{"compound": "ordered Ga0.8Al0.2N", "space_group": "No. 82", "method": "PBE+D3", "V/N [Å³ per atom]": 11}
{"compound": "Sn2Cd2Se3Te", "space_group": "Pmmm", "method": "GGA-PBE", "maximum distance from Sn to its first-shell neighbors [Å]": 3.103}
{"compound": "cubic cesium antimonide", "space_group": "No. 225", "system": "(110) biaxial strain, ε = +2.4%", "method": "PET-OMAD-S (machine-learned potential)", "E_strain [meV/atom]": 2.209, "average in-plane stress (tensile positive) [GPa]": 0.452}
{"compound": "wurtzite CdS", "space_group": "P63mc", "system": "+1.6% biaxial strain in the (0001) plane, other dimensions held", "method": "GGA-PBE", "E_strain [meV/atom]": 4.126, "average in-plane stress (tensile positive) [GPa]": 1.842}
{"compound": "Pd1 Pt3 Si4", "space_group": "No. 26", "method": "GGA-PBEsol", "lattice parameter along the a axis [Å]": 3.572, "b-axis lattice constant [Å]": 11.91, "lattice parameter c [Å]": 5.571, "volumetric mass density [g/cm3]": 11.27, "mean nearest-neighbor separation [Å]": 2.424, "d_min(Pd–first shell) [Å]": 2.432}
{"compound": "Cd1 Te3 Zn2", "space_group": "No. 20", "system": "ε_biax = +2.25% in the (100) plane, all other strains zero", "method": "PET-OMAD-S+D3(BJ) (machine-learned potential)", "E_strain [meV/atom]": 9.562, "average in-plane stress (tensile positive) [GPa]": 2.219}
{"compound": "C1 Ge1 Sn2", "space_group": "No. 115", "system": "under an applied pressure of 6 GPa", "method": "r²SCAN", "D(E) averaged from about 0.2 eV below to about 0.2 eV above EF [states/eV per atom]": 0.113}
{"compound": "Ge1 Pd1 Pt1 Si1", "space_group": "No. 6", "system": "(001) biaxial strain, ε = -1%", "method": "GGA-PBEsol", "V/N [Å³ per atom]": 15}
{"compound": "Mo1 S1 Se1", "system": "sheet", "method": "GGA-PBEsol", "remark": "doubtful", "conduction band minimum below the vacuum level [eV]": 4.3}
{"compound": "As1 In7 P6", "space_group": "No. 8", "method": "GGA-PBEsol", "V/N [Å³ per atom]": 26}
{"compound": "Ba1 Mg1 O1 S1", "space_group": "No. 160", "system": "in the unit cell of SrMgOS", "method": "GGA-PBEsol", "mean nearest-neighbor separation [Å]": 2.461, "average distance from the Ba site to its 3 nearest neighbors [Å]": 2.545}
{"compound": "ordered Sc0.5In0.5N", "space_group": "No. 166", "system": "+1.2% uniaxial strain parallel to [1-100]", "method": "PET-MAD-S 1.6+D3(BJ) (machine-learned potential)", "V/N [Å³ per atom]": 12}
{"compound": "S1 Sn3 Te2", "space_group": "No. 164", "system": "+2% strain along [0001], no Poisson relaxation", "method": "SevenNet-0 (machine-learned potential)", "lowest ω_opt(Γ) (< 0 if imaginary) [1/cm]": -65.83}
{"compound": "Ca1 O6 Pb1 Ti2", "space_group": "No. 25", "method": "HSE06", "theoretical lowest direct band-gap energy E_dir [eV]": 4.096}
{"compound": "Hf5VC4", "space_group": "P-3m1", "method": "PET-OMat-S (machine-learned potential)", "formation enthalpy [eV atom⁻¹]": -0.6}
{"compound": "Mo1 O2 Se1", "space_group": "No. 123", "system": "under an applied pressure of 5 GPa", "method": "revPBE", "remark": "doubtful", "D(E) averaged from about 0.2 eV below to about 0.2 eV above EF [states/eV per atom]": 0.182, "average band velocity magnitude at EF [10⁵ m/s]": 4.699}
{"compound": "Mg2Mn3AlSe8", "space_group": "R-3m", "method": "revPBE", "remark": "doubtful: it includes the strain energy of another functional's geometry", "formation enthalpy [eV atom⁻¹]": -0.7}
{"compound": "As1 B2 N1", "space_group": "No. 164", "method": "GFN1-xTB (tight binding)", "remark": "doubtful: it relaxed to a cell whose proportions differ from the given one's by over 8%", "V/N [Å³ per atom]": 11}
{"compound": "ScLa2InO6", "space_group": "R3", "method": "MACE-MPA-0 (machine-learned potential)", "remark": "without LO-TO splitting", "highest Γ-point phonon frequency [1/cm]": 601}
{"compound": "ordered ReS0.5Se1.5", "space_group": "No. 156", "method": "PBE+D3(BJ)", "volumetric mass density [g/cm3]": 9.707, "mean nearest-neighbor separation [Å]": 2.482, "lattice parameter along the a axis [Å]": 3.159, "lattice parameter c [Å]": 12.69, "average distance from the Re site to its 6 nearest neighbors [Å]": 2.501}
{"compound": "Hf1 O6 Si2", "space_group": "No. 5", "method": "AM05", "bulk modulus [GPa]": 22}
{"compound": "Mo1 Nb1 Te4", "system": "sheet", "method": "GGA-PBEsol", "D(E) averaged from about 0.2 eV below to about 0.2 eV above EF [states/eV per atom]": 0.749}
{"compound": "C1 Cd2 Rb4 S2", "space_group": "No. 123", "method": "r²SCAN", "D(E) averaged from about 0.2 eV below to about 0.2 eV above EF [states/eV per atom]": 0.583}
{"compound": "La3 Tl1", "space_group": "No. 221", "system": "(001) biaxial strain, ε = +1%", "method": "PET-MAD-S 1.6 (machine-learned potential)", "V/N [Å³ per atom]": 33, "lab value": "unstrained La3 Tl1 (Pm-3m): volume = 32.39 Å³/atom (diffraction)"}